Mg3CdN2O in P4/mmm
functional: HSE
effective mass of electrons: 0.37 m0

SrTiO₃ in No. 38, constrained to the BaTiO₃ lattice
functional: r²SCAN
effective mass of electrons: 0.85 m0
experimental value: SrTiO3 (Pm-3m): electron mass 1.5 mₑ (a cyclotron mass, at a low temperature, by quantum oscillations, on electron-doped single crystals)

C₂H₃P in No. 36
functional: r2SCAN+D3(BJ)
effective mass of electrons: 1.37 m0

Cd₄Zn₄Se₇Te in No. 25, +3% [001]/[100] shear strain
functional: r²SCAN
effective mass of electrons: 0.11 m0

C₈H₁₄O₄ in No. 1, at p = 1 GPa
functional: r2SCAN+D3(BJ)
remark: doubtful
effective mass of electrons: 5.91 m0

MgVO₃ in No. 63, (010) plane strained biaxially by -1%
functional: GGA-PBEsol
remark: doubtful
effective mass of electrons: 2.20 m0

Zn₇S₃Se₄ in No. 44, (001) plane strained biaxially by +1%
functional: r²SCAN
effective mass of electrons: 0.15 m0

NaNbS₂ in No. 187
functional: HLE17
effective mass of electrons: 0.74 m0